With r2SCAN, we obtain for trigonal GaBiSeO6 in No. 149 (on the lattice of BiGaTeO6) (remark: doubtful) a me* of 0.48 mₑ.
With r2SCAN, we obtain for monoclinic Co2V3 in No. 15 a cell volume per atom of 11.9 Å³/atom.
With HSE06, we obtain for tetragonal Sn4Ti2SrBaO12 in No. 107 (-1% biaxial strain in the (001) plane) a calculated direct gap Eg,dir of 3.199 eV.
Calculations on tetragonal Pd2Ir3 in No. 139 with PBEsol yield a cell volume per atom of 14.2 Å³/atom.
With PBEsol, we obtain for tetragonal Al3Co4Cr in No. 123 a magnetization M of 0.41 μB/atom.
Calculations on tetragonal WCo2Si3 in No. 115 (+1.6% biaxial strain in the (001) plane) with SOGGA yield a cell volume per atom of 13.5 Å³/atom.
With HSE06, we obtain for Cs2FeSe2 in Ibam a cell volume per atom of 36.3 Å³/atom.
Calculations on orthorhombic Ni5PdFe3Mn in No. 25 with PBEsol+SOC yield a magnetization M of 1.39 μB/atom.
Calculations on cubic SnPtLi in No. 216 with HSE06 yield a density of electronic states g(E) within roughly 0.2 eV on either side of the Fermi level of 0.387 states/eV per atom, a ⟨vF⟩ of 10.28 10⁵ m/s, a modulus of rigidity (Hill average) of 13.07 GPa, an E_VRH of 37.36 GPa, an elastic tensor component C11 of 105.6 GPa and an elastic tensor component C12 of 78.13 GPa.
Calculations on monoclinic Zr2IClBr4 in No. 8 (Cm order with 67% unlike pairs) with r2SCAN+D3(BJ) yield a cell volume per atom of 32.2 Å³/atom.
Calculations on tetragonal Pt5Y2P2 in No. 123 with HSE06 yield a calculated VBM–CBM gap of 0.00 eV.
Calculations on orthorhombic AlCu3Ti2 in No. 65 with HSE06 yield a calculated VBM–CBM gap of 0.00 eV.
With PET-OMat-S (machine-learned potential), we obtain for orthorhombic CoCr2B2 in No. 71 (remark: without LO-TO splitting) a highest-frequency Γ mode without LO–TO splitting of 817 cm⁻¹.
With rigid-ion Morse (force field), we obtain for α-cristobalite silica a cell volume per atom of 13.3 Å³/atom. In the lab, it shows a volume of 14.35 Å³/atom (diffraction).
Calculations on hexagonal RhMnP in No. 189 with PBEsol yield a magnetization M of 1.02 μB/atom. Experimentally, it has a saturation moment per atom of 1 μB (4.2 K, magnetization).
With mBEEF, we obtain for PbCd2SnSe4 in Pmmm a density of electronic states g(E) within roughly 0.2 eV on either side of the Fermi level of 0.142 states/eV per atom.
With PET-MAD-S 1.6 (machine-learned potential), we obtain for cubic molybdenum in No. 229 a cell volume per atom of 15.8 Å³/atom. In the lab, Mo (Im-3m) shows a volume of 15.59 Å³/atom (diffraction).
With r2SCAN+rVV10, we obtain for monoclinic C10H4Br2N4S4 in No. 14 (at 2 GPa) an orientationally averaged effective hole mass (harmonic average) of 1.039 mₑ.
Calculations on Ti3AlN in Pm-3m (+1.5% biaxial strain in the (111) plane) with SCAN+rVV10 yield a total energy per atom referenced to zero strain of 5.302 meV per atom and a ⟨σ∥⟩ (tension positive) of 3.543 GPa.
Calculations on hexagonal Bi2NiZr6 in No. 189 with r2SCAN yield a density of electronic states g(E) within roughly 0.2 eV on either side of the Fermi level of 0.702 states/eV per atom.
Calculations on cubic V2MgS4 in No. 227 (spins parallel) with SCAN+rVV10 yield a maximum local spin moment of 1.896 Bohr magnetons.
With PBEsol, we obtain for trigonal GaInP2 in No. 156 (-0.75% biaxial strain in the (0001) plane) a cell volume per atom of 22.5 Å³/atom.
Calculations on Zr4TiTaN6 in Amm2 (+2% biaxial strain in the (100) plane, other dimensions held) with PBEsol yield a density of electronic states g(E) within roughly 0.4 eV on either side of the Fermi level of 0.331 states/eV per atom, a total energy per atom referenced to zero strain of 17.63 meV per atom and a ⟨σ∥⟩ (tension positive) of 12.45 GPa.
Calculations on monoclinic strontium peroxide in No. 15 (+0.75% shear strain between [010] and [001]) with vdW-DF-cx yield a total energy per atom referenced to zero strain of 0.075 meV per atom and a shear stress τ of 0.243 GPa.